Computed values

SnPb3F8 in Pm-3m
functional: PBEsol
formation energy per atom: -2.32 eV atom⁻¹

SbGaSe2Te in R3m, free-standing 2D crystal, 1-layer slab
functional: PBE+D3(BJ)
formation energy per atom: -0.21 eV atom⁻¹

Al2In2PAs3 in Pmm2
functional: PBE
formation energy per atom: -0.36 eV atom⁻¹

ordered Ge1.5Si1.5N4 in R-3m
functional: PET-OMAD-S (machine-learned potential)
formation energy per atom: -0.59 eV atom⁻¹

rutile GeO2 in P42/mnm
functional: PBEsol+D3(BJ)
remark: doubtful: it includes the strain energy of another functional's geometry
formation energy per atom: -1.86 eV atom⁻¹
measured: formation enthalpy = -580.1 kJ/mol (298.15 K)

LaScAlGaO6 in R3
functional: MACE-MPA-0 (machine-learned potential)
formation energy per atom: -3.08 eV atom⁻¹

ordered K2.5Na0.5Sb in P3m1
functional: PET-OMAD-S (machine-learned potential)
formation energy per atom: -0.39 eV atom⁻¹

GaB3Sb4 in P-43m
functional: PBEsol
formation energy per atom: 0.38 eV atom⁻¹

rubidium tetrafluoroaluminate in P4/mbm
functional: PET-MAD-S 1.6 (machine-learned potential)
formation energy per atom: -3.67 eV atom⁻¹

FeCo5 in P-6m2
functional: MACE-MPA-0 (machine-learned potential)
formation energy per atom: 0.04 eV atom⁻¹

Ge2SeTe in P21/m, sheet, 1 layer
functional: LDA
formation energy per atom: -0.08 eV atom⁻¹

ordered TaAs0.5P0.5 in Imm2
functional: r2SCAN
formation energy per atom: -0.82 eV atom⁻¹

IrCo2NiAl4 in Pmmm
functional: MACE-MPA-0 (machine-learned potential)
formation energy per atom: -0.70 eV atom⁻¹

InAl2PAs2 in Cm
functional: PBE+D4
remark: doubtful: it includes the strain energy of another functional's geometry
formation energy per atom: -0.38 eV atom⁻¹

HfTaC2 in R-3m
functional: SevenNet-l3i5 (machine-learned potential)
formation energy per atom: -0.87 eV atom⁻¹

InAlSbP in Cm
functional: PET-OMat-S+D3(BJ) (machine-learned potential)
formation energy per atom: -0.18 eV atom⁻¹